formula	space group	case	theory	remark	result	measured
trigonal TiZrPtSe6	P312	-	r2SCAN+rVV10	-	average volume per atom 24 Å^3/atom	-
rhombohedral CsRb2WO3F3	R3	-	DFT-PBEsol	-	mean electronic dielectric constant ε∞ 2.628; mean long-wavelength refractive index 1.621; extraordinary minus ordinary refractive index -0.053	-
orthorhombic MgCd3SeTe3	Pmm2	+2% uniaxial deformation along [010]	DFT-PBEsol	-	average volume per atom 32 Å^3/atom	-
tetragonal Mg4Bi2O	I4/mmm	-	hybrid DFT (HSE06)	doubtful: the gap is so narrow that the bands may be inverted	electron effective mass m* 0.22 m0	-
trigonal Ga3AlNAs3	P3m1	-	DFT-PBEsol	-	formation energy per atom -0.2 eV/atom	-
Cu2Au7	P-31m	-	DFT-PBEsol	-	incompressibility 172 GPa	-
orthorhombic Ba4BiSbO8	Cmmm	-	DFT (r2SCAN)	-	average volume per atom 18 Å^3/atom	-
trigonal Mg2SiO4	P-3m1	-	DFT-PBEsol	-	average volume per atom 10 Å^3/atom	Mg2SiO4 (Pnma): volume = 10.37 Å³/atom (298 K, diffraction)